| Crystal | Space group | System | Theory | Mean atomic volume [Å³/atom] | lab value |
|---|---|---|---|---|---|
| LiAg2AlF6 | Fm-3m, cubic | - | GGA-PBEsol | 11.1 | - |
| rocksalt germanium(II) sulfide | - | - | LAK | 21.0 | GeS (Pnma): volume 20.54 Å³/atom (diffraction) |
| LaAuGa2 | R-3m | - | AM05 | 21.4 | - |
| MgCN2 (magnesium carbodiimide) | R-3m, rhombohedral | +1% uniaxial strain parallel to [0001] | GGA-PBEsol | 10.9 | - |
| GaAl3N4 | C2/m | -1% biaxial strain in the (001) plane | PET-OMat-S (machine-learned potential) | 8.6 | - |
| Ga4Sb3P | P-43m, cubic | -4.5% uniaxial strain parallel to [111] | r²SCAN | 25.8 | - |
| BaZnGa2Si | I-4m2, tetragonal | - | SevenNet-0 (machine-learned potential) | 22.4 | - |
| ZrAuCl6 | P-1 | -3% biaxial strain in the (010) plane | rVV10 | 24.6 | - |
| Ca3MgRh4N4 | I4/mmm, tetragonal | - | GGA-PBEsol | 14.8 | - |
| SrSi2 | Pnma | - | r²SCAN | 25.9 | SrSi2 (P4132): volume 23.26 Å³/atom (diffraction) |
| CaYC4 | Cmmm | +1% uniaxial strain along [001] | HSE | 14.6 | - |
| L12 ZrRh3 | Pm-3m, cubic | - | GGA-PBEsol | 14.9 | volume 15.14 Å³/atom (diffraction) |
| Ca3In2Al | Cmmm, orthorhombic | - | r²SCAN | 27.4 | - |
| Y3Au2In | P4/mmm, tetragonal | -1% (100) biaxial strain | GGA-PBEsol | 23.3 | - |
| low-temperature orthorhombic lanthanum copper oxide | - | - | r²SCAN | 13.6 | volume 13.63 Å³/atom (diffraction) |
| La2TiNbGe2 | P-4m2, tetragonal | - | r²SCAN | 23.8 | - |
| HfZrB4 | Pmma | 2 + 2 superlattice | GGA-PBEsol | 9.9 | - |
| Cu2TlGaS4 | I-4, tetragonal | - | MS0 | 20.4 | - |
| B6Sb5P | P31m, trigonal | - | PET-OMAD-S (machine-learned potential) | 16.5 | - |
| Pb4S2SeTe | P4mm, tetragonal | +4.5% uniaxial strain parallel to [100] | PET-OMAD-S (machine-learned potential) | 28.9 | - |
| Cs2Ag2ZrS4 | C222, orthorhombic | - | GGA-PBEsol | 27.9 | - |
| Ru2Ni2GeSi | P4mm, tetragonal | - | GGA-PBEsol | 12.4 | - |
| InPbSb2 | R-3m, rhombohedral | - | LAK | 32.4 | - |
| ZnHOF | Pmn21 | - | r2SCAN+D3(BJ)-ATM | 8.9 | ZnHOF (Pnma): volume 9.38 Å³/atom (diffraction) |
| Ca2In2S5 | P-3m1, trigonal | -1.6% (0001) biaxial strain | vdW-DF2 | 26.7 | - |
| MgBeSnPbP2As2 | P1, triclinic | - | r²SCAN | 24.1 | - |
| HfVSnS6 | R3, rhombohedral | - | vdW-DF3-opt1 | 20.7 | - |
| NbFe4Pd | F-43m, cubic | - | rev-vdW-DF2 | 12.5 | - |
| Mo3P | Pm-3n | - | optB88-vdW | 14.6 | Mo3P (I-42m): volume 14.46 Å³/atom (173 K, diffraction) |
| InTe | Fm-3m | +1.2% biaxial strain in the (111) plane | rSCAN | 30.7 | unstrained InTe (Fm-3m): volume 29.22 Å³/atom (diffraction) |
| A15 trichromium silicide | - | - | AM05 | 11.1 | volume 11.81 Å³/atom (diffraction) |
| AuPd2 | Fm-3m, cubic | - | r²SCAN | 19.1 | - |